Computed values

Task: estimate the r2SCAN meta-GGA result for Au2In2Sn (P3m1).
Answer: cell volume per atom 24.4 Å3/atom

Task: estimate the PET-OMat-S (machine-learned potential) result for Pt₂RhRuFe₂ (P4mm) ((2+2) SL).
Answer: cell volume per atom 13.3 Å3/atom

Task: estimate the DFT (PBEsol) result for NbTaAs₄ (P2/m) ((1+1) SL).
Answer: cell volume per atom 17.7 Å3/atom

Measurements on SnAu (P63/mmc) find a volume of 22.35 Å³/atom (diffraction).
Q: What does r2SCAN meta-GGA give for delta-SnAu?
A: The cell volume per atom is 23.0 Å3/atom.